Ga2Al3P2As3(100) (Imm2, No. 44), 4.0 Å thick film
functional: HSE06@PBE
ionization energy: 6.07 eV

zinc monoxide (ZnO), (10-10) facet, 8.5 Å thick film
functional: HSE06@PBE
ionization energy: 7.35 eV
measured: ionisation energy 7.82 eV ((10-10) face)

hafnium zirconate (HfZrO4) (I4_1/a, No. 88), (110) facet, 7.1 Å thick film
functional: PBEsol
ionization energy: 5.85 eV

In2Al3Sb5(11-20) (R3m, No. 160), 9.0 Å thick film
functional: PBE
ionization energy: 4.76 eV

cubic rubidium hexaiodoplatinate(IV), (111) facet, 19.3 Å thick film
functional: PBEsol
ionization energy: 5.38 eV

arsenious sulfide (As2S3), sheet
functional: revTPSS
ionization energy: 5.83 eV

PbSnSSe(11-20) (R3m, No. 160), 6.3 Å thick film
functional: rVV10
ionization energy: 4.38 eV

CaF2, (010) film, about 7 Å thick
functional: PBEsol+D3(BJ)
ionization energy: 7.86 eV

chalcopyrite magnesium silicon diphosphide(110), 8.1 Å thick film
functional: PBEsol
ionization energy: 5.40 eV

HfTiS4(010) (Pc, No. 7), 12.4 Å thick film
functional: revPBE
ionization energy: 6.02 eV

hafnium titanate (HfTiO4) (C2/m, No. 12), (001) facet, 12.9 Å thick film
functional: PBEsol
ionization energy: 6.76 eV

SnSiO4(010) (Cmmm, No. 65), 9.8 Å thick film
functional: PBE
ionization energy: 6.98 eV

zinc-blende SiGe(110), H-passivated thin film, t = 4.0 Å
functional: HSE06
ionization energy: 5.49 eV

Al2NP(11-20) (P3m1, No. 156), 3.5 Å thick film
functional: HSE06
ionization energy: 6.35 eV

CdBeSeTe(11-20) (P3m1, No. 156), 10.4 Å thick film
functional: PBE+D3(BJ)
ionization energy: 5.55 eV

Bi2Sb4Te9, neutral vacancy on the tellurium sublattice (V_{Te}) (site 8 of 9) in a sheet, simulation box of 30 atoms
functional: PBE+D3(BJ)
ionization energy: 4.90 eV

Zn3Si2GeN6(10-10) (P31m, No. 157), 4.7 Å thick film
functional: PBE
ionization energy: 5.62 eV

perovskite barium zirconium trisulfide(001), 10.4 Å thick film
functional: HSE06@PBE
ionization energy: 6.41 eV

SnGeO4(010) (Cmmm, No. 65), 10.0 Å thick film
functional: HSE06
ionization energy: 8.31 eV

chromium orthoniobate (CrNbO4) (I-4m2, No. 119), (100) facet, 7.7 Å thick film
functional: r2SCAN
ionization energy: 5.46 eV

3C-SiC (F-43m), (110) surface, 6.2 Å film, hydrogen-capped
functional: PBEsol
ionization energy: 5.15 eV

plumbous chloride (PbCl2), sheet
functional: HSE06
ionization energy: 8.05 eV

Zn5SeTe4 (R3m), (11-20) surface, 4.2 Å film
functional: PBE
ionization energy: 5.49 eV

In2GaAlO6(11-20) (R-3, No. 148), 10.5 Å thick film
functional: PBEsol
ionization energy: 6.64 eV